DFT results

Mo5NbN3 (P3m1, no. 156) by HSE12s => calculated band gap 0.00 eV
SrGeSb2O8 (C2/m, no. 12) by LAK (remark: doubtful) => hole mass (harmonic mean over directions) 2.312 m_e
Sc2Sr2O5 (P4/mmm, no. 123), on the lattice of Sr2Lu2O5 by HSE06 (remark: doubtful) => hole mass (harmonic mean over directions) 1.206 m_e
B6As5Sb (Cm, no. 8), -2% biaxial strain in the (001) plane by r²SCAN => hole mass (harmonic mean over directions) 0.222 m_e, energy relative to the unstrained cell 11.85 meV/atom, mean in-plane stress, positive in tension -6.721 GPa
C18H14N2O2S2 (P21/c, no. 14) by SevenNet-0+D3(BJ) (machine-learned potential) => volume 9.4 Å³ per atom [experiment: volume = 10.31 Å³/atom (296 K, diffraction)]
PbSrPBr (R3m) by PET-OMat-S (machine-learned potential) => volume 32.6 Å³ per atom
NiCo2Ru (Cm, no. 8), +1.5% biaxial strain in the (010) plane by PBEsol+DMFT => largest lasting moment of a d shell in the paramagnet 0.668 μB, largest instantaneous moment of a d shell 1.606 μB, mass enhancement of the quasiparticles 1.924
SbGaO3 (Pnma) by PET-OMat-S (machine-learned potential) => lowest optical phonon at the zone centre (negative if imaginary) -75.72 cm⁻¹